First-principles data

compound & symmetry & system & theory & remark & result & experimental value \\
\hline
rhombohedral Ti$_{2}$SnSrO$_{6}$ & R3 & at 4 gigapascals & HSE06+BSE & - & binding energy E$_{bind}$ of the lowest momentum-direct exciton 0.455 eV; optical gap (lowest bright exciton) 2.735 eV; refractive index at 589 nm including excitonic effects 2.553 & - \\
cubic SnAlZr$_{6}$C$_{2}$ & Fm$\bar{3}$m & - & HSE06 & doubtful: it includes the strain energy of another functional's geometry & E$_{form}$ -0.64 eV per atom & - \\
Ru2As2TeSe & P-1 & - & revM11 & - & calculated band gap 6.16 eV & - \\
ZnP2 & R3m & - & rev-vdW-DF2 & - & calculated band gap 0.00 eV & ZnP2 (P41212): band gap 2.14 eV (300 K, indirect absorption edge) \\
monoclinic Cd$_{2}$MgSSe$_{2}$ & Cm & - & TASK & - & conduction-band effective mass 0.23 m0 & - \\
monoclinic GaRuFe & Cm & - & HSE06 & not the ground state & magnetization M 1.04 μ_B/atom & - \\
monoclinic In$_{5}$Au$_{6}$ & C2/m & -3% [100] uniaxial strain & TM & doubtful: it relaxed to a cell whose proportions differ from the given one's by over 8% & atomic volume 20.1 Å³/atom & - \\
tetragonal Rb$_{2}$GeClBr$_{5}$ & I4mm & - & HSE06 & - & conduction-band effective mass 0.44 m0 & - \\
tetragonal TiZnCdSe$_{4}$ & I$\bar{4}$ & - & HSE06 & - & E$_{form}$ -0.87 eV per atom & - \\
cubic Ge$_{7}$C & P$\bar{4}$3m & biaxially strained by +1.6% in the (111) plane & CHGNet 0.3.0 (machine-learned potential) & - & atomic volume 20.3 Å³/atom & - \\
orthorhombic CaB$_{2}$Se$_{4}$ & Cccm & - & LAK & doubtful & direction-averaged hole mass m$_{h}$ (harmonic mean) 0.566 m0 & - \\
cubic InCuAgY & F$\bar{4}$3m & - & WC & - & electronic DOS in a window of about ±0.2 eV centered on the Fermi energy 0.345 states/eV per atom; mean carrier speed at the Fermi energy 7.012 10⁵ m/s; Voigt–Reuss–Hill shear modulus 37.75 GPa; VRH Young's modulus 100.4 GPa; C$_{11}$ 127.6 GPa; C$_{12}$ 83.70 GPa & - \\
monoclinic C$_{5}$FeSe$_{5}$ & C2/c & - & r2SCAN+rVV10 & - & conduction-band effective mass 3.13 m0 & - \\
trigonal LuBaP$_{2}$O$_{8}$ & P$\bar{3}$m1 & - & MACE-MPA-0 (machine-learned potential) & - & frequency of the lowest Γ-point optical mode (negative values denote imaginary frequencies) 48.82 cm⁻¹ & - \\
tetragonal TiSn$_{2}$O$_{4}$ & P4$_{2}$/mbc & biaxially strained by +3% in the (001) plane & PBEsol & - & conduction-band effective mass 1.04 m0 & - \\
monoclinic AlTa$_{5}$ & C2/m & at 9 gigapascals & r²SCAN & - & lattice parameter a 10.20 Å; unit-cell parameter b 3.431 Å; lattice constant c 6.087 Å; density 15.18 g/cm3; avg. NN distance r$_{NN}$ 2.795 Å; min. Al–1NN distance 2.790 Å & - \\
Ba2SrCdTe4 & Imma & Imma order with 62% unlike pairs & HSE06 & - & E$_{form}$ -1.53 eV per atom & - \\
triclinic Li$_{4}$H$_{16}$PN$_{3}$C$_{4}$O$_{12}$ & P1 & - & r2SCAN+D3(BJ) & - & atomic volume 8.9 Å³/atom & - \\
Sn2SeTe & - & sheet & PBEsol & - & calculated direct gap E$_{g}$,dir 0.566 eV & - \\
tetragonal InN & P4$_{2}$/mnm & biaxially strained by -0.5% in the (001) plane & HSE06 & - & calculated direct gap E$_{g}$,dir 0.875 eV; strain energy per atom 0.548 meV per atom; average in-plane stress (tensile positive) -0.933 GPa & unstrained InN (P63mc): band gap 0.7 eV (photoluminescence) \\
monoclinic Cr$_{2}$Y$_{2}$C$_{3}$ & C2/m & biaxially strained by -1% in the (001) plane & r²SCAN & - & electronic DOS in a window of about ±0.2 eV centered on the Fermi energy 0.609 states/eV per atom; strain energy per atom 2.286 meV per atom; average in-plane stress (tensile positive) -2.842 GPa & - \\
triclinic C$_{34}$H$_{26}$ & P$\bar{1}$ & at 1.5 gigapascals & rVV10 & without LO-TO splitting & highest phonon wavenumber at q = 0 (without LO–TO splitting) 3141 cm⁻¹ & - \\
C2N2Te & Cmce & - & rVV10 & - & direction-averaged hole mass m$_{h}$ (harmonic mean) 1.036 m0 & - \\
Mo2Fe3Co & P63/mmc & - & PBEsol & - & calculated band gap 0.00 eV & - \\